First-principles data

We ran r²SCAN on rubidium lead trifluoride (RbPbF₃) in No. 160 and found that its magnetic moment is 0.00 μB/atom.
When La₃SbN in No. 221 is calculated with r²SCAN+rVV10, the calculated density is 7.09 g/cm^3, the energy relative to competing phases is 34 meV atom⁻¹, the E_coh is 5.32 eV/atom and the total DOS at the Fermi energy is 0.76 per eV per atom.
We ran r²SCAN+D4 on IrTe6Cl3 in R-3c and found that its splitting between the spin-up and spin-down valence band maxima is 0.00 eV.
When K3Tl3As2 in R32 is calculated with r²SCAN+rVV10, the calculated band-gap energy is 0.96 eV.
We ran r²SCAN on Li4(O2)F3 in C2/m and found that its max. atomic moment is 0.28 μB, its volume magnetization μ0M is 0.00 T and its ferromagnetic stabilization energy relative to the lowest competing magnetic order is -6 meV per magnetic atom.
We ran r²SCAN on ZrNi₂Be₃ in No. 191 and found that its cell volume per atom is 11.2 Å^3/atom.
We ran r²SCAN+rVV10 on NaFeSe₂ in No. 15 and found that its me* is 4.66 m_0.
We ran r²SCAN on SrAg₂Tl in No. 63 and found that its cell volume per atom is 25.5 Å^3/atom.
When LiMgGa in No. 189 (wavelength: 250, thickness: 10) is calculated with PBE, for the best-conducting or the mean polarisation, the lowest plasmon energy (best-conducting or mean polarization) is 11.97 eV.
We ran r²SCAN, of the electrons alone, at long wavelengths on MgAl₂Se₄ in No. 227 and found that its optical birefringence is 0.000 and its refraction index is 2.461.
When Hf₂AsN in No. 194 is calculated with r²SCAN, the cell volume per atom is 15.2 Å^3/atom.
We ran r²SCAN on LiCuSi in No. 164 and found that its calculated density is 4.20 g/cm^3, its energy relative to competing phases is 134 meV atom⁻¹, its E_coh is 3.47 eV/atom and its total DOS at the Fermi energy is 0.23 per eV per atom.
We ran r²SCAN+rVV10 on CaLaN₂H in No. 31 and found that its formation enthalpy is -1.19 eV/atom.
We ran r²SCAN, of the electrons alone, at long wavelengths on zinc aluminate spinel in No. 227 and found that its refraction index is 1.795 and its optical birefringence is 0.000. Measurements on ZnAl2O4 (Fd-3m) find a refractive index of 1.805 (gahnite (spinel), at 589 nm, natural mineral).
We ran r²SCAN+rVV10 on C54 RuAl₂ and found that its magnetic moment is 0.00 μB/atom.
We ran r²SCAN+rVV10 on cesium hexaiodoplatinate(IV) (Cs₂PtI₆) in No. 139 and found that its calculated band-gap energy is 0.13 eV. As measured, Cs2PtI6 (Fm-3m) has an optical gap of 1.3 eV (powder, UV-vis-NIR with integrating sphere).